DFT results

A (010) slab of Hf3BSe3 [P21/m, no. 11] (3.6 Å film) was studied in HSE (remark: doubtful: it includes the strain energy of another functional's geometry), where its γ_surf equals 1.3 J m⁻².
The (11-20) surface of Mg4IrPtIn2 [P-6m2] (4.6 Å film) was studied in GGA-PBEsol, where its work function φ equals 3.8 eV.
The Pd_Ti defect in anatase titanium(IV) oxide (10% Pd) was studied in HSE, where its calculated width of the largest electronic gap close to E_F equals 3.318 eV and its calculated E_gap (HOMO-LUMO) equals 3.318 eV. In experiments on undoped TiO2 (anatase, I41/amd), the band gap is 3.3 eV (powder, UV-vis diffuse reflectance).
Within optPBE-vdW, Pb3Te2Br2 [P-1, no. 2] (remark: doubtful) is found to have a hole effective mass m_h* harmonically averaged over directions of 0.430 m0.
Within GGA-PBEsol, a slab cut parallel to the (110) plane of Ir4Co5 (about 11 Å thick ({100} on the underlying cubic axes), with Ni for the outermost Co) is found to have a mean nearest-neighbor separation of 2.515 Å, a vertical height h between the lowest and highest atoms of 9.045 Å and a first-neighbor distance from a substitutional site to the film's host atoms of 2.484 Å.
A (010) slab of Cd2SSe [Pmmn, no. 59] (11.0 Å film) was studied in LDA, where its calculated band gap equals 0.0 eV.
Within r2SCAN+rVV10, the Ru_Fe defect in FeCoNi4 [P3m1, no. 156] (25% Ru) is found to have an electronic density of states near the Fermi level (within about 0.4 eV) of 1.054 states/eV per atom, a spin polarization near the Fermi level of -68.75 %, a net spin magnetization integrated over the cell of 28.81 μB and a largest local magnetic moment (spin contribution) of 2.892 μB.
Within PET-OMat-S (machine-learned potential), the neutral Y_Zn defect in Y2FeZnC [P4/mmm, no. 123] (30-atom cell, from the pure elements) is found to have a formation enthalpy of 2.2 eV.
MnFe2CoPt2 [P4mm, no. 99] was studied in r²SCAN (remark: doubtful: it includes the strain energy of another functional's geometry), where its formation energy from the elements equals -0.1 eV per atom.
Within SevenNet-0 (machine-learned potential), Ti3MoRh2 [P4/mmm] is found to have a C44 of 37.80 GPa, a polycrystalline Poisson's ratio ν (Hill average) of 0.417, a longitudinal acoustic velocity (polycrystalline average) of 5.148 km/s, a shear sound speed (polycrystalline) of 1.946 km/s and a Θ_D (elastic) of 264.3 K.
Within GGA-PBEsol, La2Pd2SiAs [P-6m2, no. 187] is found to have a C33 of 113.7 GPa, a C44 of 38.85 GPa, a polycrystalline Poisson's ratio ν (Hill average) of 0.340, a longitudinal acoustic velocity (polycrystalline average) of 4.446 km/s, a shear sound speed (polycrystalline) of 2.192 km/s and a Θ_D (elastic) of 262.4 K.
Within BEEF-vdW, the (110) surface of Bi3Sb2Te2 [C2/m] (8.5 Å film) is found to have a work function φ of 4.8 eV.